First-principles data

[r²SCAN] Fe2WAl in Fm-3m: V/N = 12.8 Å3/atom
[r²SCAN] K2MnTiSe4 in I-42m: V/N = 27.2 Å3/atom
[r²SCAN] Hg2PuF8 in C2: V/N = 15.0 Å3/atom
[r2SCAN+U] manganous acid (MnO(OH)2) in P-1: V/N = 8.3 Å3/atom
[r2SCAN+rVV10] SmYN2 in R-3m: V/N = 15.4 Å3/atom
[r2SCAN+U] lithium cobaltate (LiCoO2) in I41/amd, NSP calculation: V/N = 7.8 Å3/atom; vs observed: LiCoO2 (R-3m): volume 8.04 Å³/atom (298 K, diffraction)
[r²SCAN] Ca2FeSbO6 in P21/c: V/N = 11.7 Å3/atom
[r²SCAN] KCo3Se3 in Immm: V/N = 22.1 Å3/atom
[r2SCAN+rVV10] SnReF8 in P4/mmm: V/N = 12.3 Å3/atom
[r2SCAN+rVV10] Ga2SeS2 in R3m: V/N = 21.2 Å3/atom
[r2SCAN+D4] C2NS2Br3 in P-1: V/N = 23.6 Å3/atom
[PBE0] scandium trifluoride (ScF3) in Pm-3m: V/N = 16.4 Å3/atom; vs observed: volume 16.15 Å³/atom (300 K, diffraction)
[GGA-PBE] Cs4PbMnS4 in I222: V/N = 37.3 Å3/atom
[GGA-PBEsol] CaFe2AsP in P4/mmm: V/N = 14.8 Å3/atom
[r²SCAN] Hg2RhTaO6 in R3: V/N = 13.2 Å3/atom
[r²SCAN] YTh2SiN5 in Ccce: V/N = 13.6 Å3/atom
[r²SCAN] ThCoAl2Ge in I4mm: V/N = 18.2 Å3/atom
[r²SCAN] B20 iron monosilicide: V/N = 11.0 Å3/atom
[r2SCAN+rVV10] Cs2NiFeO4 in I-4: V/N = 17.6 Å3/atom
[r2SCAN+rVV10] aluminium iodate (Al(IO3)3) in P63: V/N = 13.7 Å3/atom
[GGA-PBE] cubic K2LiAlF6: V/N = 12.7 Å3/atom; vs observed: volume 12.06 Å³/atom (diffraction)
[r²SCAN] RbLaHf2O6 in Pmc21: V/N = 14.0 Å3/atom
[r2SCAN+U] Mn2(BF4)F3 in C2: V/N = 12.8 Å3/atom
[GGA-PBE] HfAsH in P63/mmc: V/N = 13.8 Å3/atom